## Y2Mo4O15 (P21/c, #14)
HSE06 results
V/N: 16.2 Å3/atom
experiment: volume = 15.79 Å³/atom (293 K, diffraction)

## CsSc(SeO3)2 (Pnma), on the r2SCAN structure
r²SCANh results
calculated band gap: 5.61 eV
experiment: optical gap = 5.2 eV (298 K, UV-vis diffuse reflectance)

## Ni2TaAl (Fm-3m, #225)
r²SCAN+rVV10 results
lattice constant a: 5.920 Å
experiment: a = 5.949 Å (Cu2MnAl type)

## Na2In2GeS6 (Cc, #9)
MS2 results
heat of formation: -0.83 eV/atom

## B2 ScIr (Pm-3m, #221)
HSE06 results
V/N: 16.5 Å3/atom
experiment: volume = 16.48 Å³/atom (diffraction)

## GdFeO3-type YTiO3
r²SCAN+rVV10 results
V/N: 11.4 Å3/atom
experiment: volume = 11.55 Å³/atom (293 K, diffraction)

## wurtzite-derived Zn2PN3
HSE06+D3 results
V/N: 10.2 Å3/atom

## rhombohedral Bi (R-3m)
RPBE, Reuss's bound, as under hydrostatic pressure results
compression modulus: 15 GPa
experiment: bulk modulus = 32.5 GPa (trigonal, single crystal, 300 K, Reuss value from single-crystal elastic constants)